Computed values

According to HSEsol, Be₂GaGe₂N₅ in #36 has a volume of 9.4 Å³/atom.
At the r²SCAN level, PdSe in R3m shows a volume of 19.3 Å³/atom. Experiment gives PdSe (P42/mbc) a volume of 19.50 Å³/atom (153 K, diffraction).
At the r2SCANh level, BaThAlP₃ in #62 shows a volume of 24.8 Å³/atom.
At the BEEF-vdW level, CaEu₂Ag₂ in #148 shows a volume of 32.5 Å³/atom.
According to r2SCAN+rVV10, Cu2NS4 in Pca21 has a volume of 16.8 Å³/atom.
At the r²SCAN level, IrCu₃ in #139 shows a volume of 12.3 Å³/atom.
According to r²SCAN, Sn₅V₆O₂₄ in #1 has a volume of 16.5 Å³/atom.
According to r²SCAN, calcium metastannate in #148 has a volume of 13.4 Å³/atom. Experimentally, CaSnO3 (R-3) has a volume of 13.29 Å³/atom (diffraction).
At the r2SCAN+rVV10 level, Sr₃AsCl₃ in #221 shows a volume of 31.7 Å³/atom.
At the r²SCAN level, Hf₂ZrAlN in #63 shows a volume of 16.9 Å³/atom.
According to r²SCAN, PdPb₂ in #140 has a volume of 23.6 Å³/atom. In the lab, it shows a volume of 22.95 Å³/atom (diffraction).
According to r²SCAN, Ca₃IrIn₅ in #189 has a volume of 25.0 Å³/atom.